DFT results

compound & space group & functional & remark & result & measured \\
\hline
C30H36Br2N2O4 & P-1 & DFT-LDA & - & volume 8.5 Å³ per atom & volume 9.52 Å³/atom (153 K, diffraction) \\
MoSn$_{2}$O$_{6}$ & P4$_{2}$/mnm & PET-OMat-S (machine-learned potential) & - & shear modulus (Hill average) 70.92 GPa; Young's modulus (Hill average) 188.8 GPa; elastic constant C11 226.7 GPa; elastic constant C12 158.4 GPa; elastic constant C13 138.4 GPa; elastic constant C33 382.0 GPa & - \\
Fe$_{5}$Ga$_{7}$ & I4mm & GGA-PBEsol & - & density of states within about 0.4 eV of the Fermi level 0.753 states/eV per atom; spin polarisation near the Fermi level -41.74 %; largest spin moment on one atom 1.790 μB & - \\
Na$_{2}$TlPO$_{4}$ & I$\bar{4}$2m & PBEsol+D3(BJ) & doubtful & hole mass (harmonic mean over directions) 0.893 m_e & - \\